r2SCAN gives Bi₄Rh₅Sr₂ [Fmmm] an absorption cross section per particle volume (C_abs/V) for a small sphere immersed in water, 400 to 700 nm of 19 μm²/μm³ and an absorption cross section per particle volume (C_abs/V) for a small sphere immersed in water, 700 to 1350 nm of 6.6 μm²/μm³.
r²SCAN+rVV10 predicts that C₂₀H₁₈Cl₄N₈Pd₂ [P1̄] has a hole eff. mass (3° from [110]) of 5.5 m₀ and a hole eff. mass (4° from [101]) of 38 m₀.
r2SCAN predicts that HgMgAcH [P4/nmm] has an interband imaginary permittivity ε″ at 0.5 eV of 32, an interband imaginary permittivity ε″ at 0.75 eV of 26, an interband imaginary permittivity ε″ at 1 eV of 19, an interband imaginary permittivity ε″ at 1.25 eV of 9.2, an interband imaginary permittivity ε″ at 1.5 eV of 4.6 and an interband imaginary permittivity ε″ at 2 eV of 18.
r2SCAN predicts that Dy₄O₄Se₃ [Amm2] (remark: 4f levels left out) has a calculated band-gap energy of 1.52 eV. In experiments on Dy4O4Se3 (Cmcm), the band gap is 1.32 eV (powder, diffuse reflectance).
r2SCAN predicts that Al₅Co [I4/mcm] has an atomic volume of 15.3 Å^3/atom.
r2SCAN gives ScTaP₂O₁₂S [Cc] a mass per unit volume of 3.43 g/cm^3.
r²SCAN+rVV10 predicts that SrPdTe [P63/mmc] has a dNN(Pd–Te) of 2.67 angstrom and a dNN(Sr–Pd) of 3.40 angstrom.
r²SCAN+rVV10 gives Y₂AtCl₂ [C2/m] an EFG Vzz (At) of 25.9 ×10²¹ V/m² and an EFG asymmetry parameter η at the At site of 0.04.
r²SCAN+rVV10 predicts that C₈H₁₆N₄S₂ [P1̄] has a dNN(H–N) of 1.02 angstrom, a dNN(C–H) of 1.09 angstrom, a dNN(C–N) of 1.31 angstrom and a dNN(C–S) of 1.67 angstrom.
r2SCAN gives KLuC₂O₆ [C2/c] an electron effective mass of 1.30 m₀.
r2SCAN predicts that TaHfScO₆ [P4₂nm] has a cohesive energy with SOC of 7.40 eV atom⁻¹.
r²SCAN+U+rVV10 predicts that CrIn₃Tl₃Br₈ [C2/m] has a hull distance of 80 meV per atom, a mass per unit volume of 4.99 g/cm^3 and a heat of formation with spin-orbit effects included of -0.758 eV atom⁻¹.
r²SCAN+rVV10 gives Cs₂PoBr₆ [Fm3̄m] a valence-band separation Ev1 − Ev2 of 0.08 eV.
r2SCAN predicts that MgIr8 [I4/mmm] has an atomic volume of 14.4 Å^3/atom.
r2SCAN predicts that Nb₂BaAs₂ [I4/mmm] has an As 4p electron count per atom (filled states) of 4.0 and an occupied As 4p band center relative to the Fermi level of -3.13 eV.
r2SCAN predicts that Cu3(PO4)2·H2O [C2/c] has an electron effective mass mn* (density of states) of 9.5 m₀, an effective density of states for electrons at T = 300 K of 7.4e+20 per cm³, a gap to the next-higher conduction band in the same spin channel of 0.06 eV, a hole effective mass mh* of 9.0 m₀, a valence-band density-of-states effective mass of 9.5 m₀ and a NV (300 K) of 7.4e+20 per cm³.